Computed values

SnPbZr2O6 [Pmm2] by GGA-PBEsol => formation energy -2.55 eV atom⁻¹
GaN [P-6m2, No. 187] by LDA => formation energy 0.14 eV atom⁻¹ [measured: GaN (P63mc): formation enthalpy -100 kJ/mol]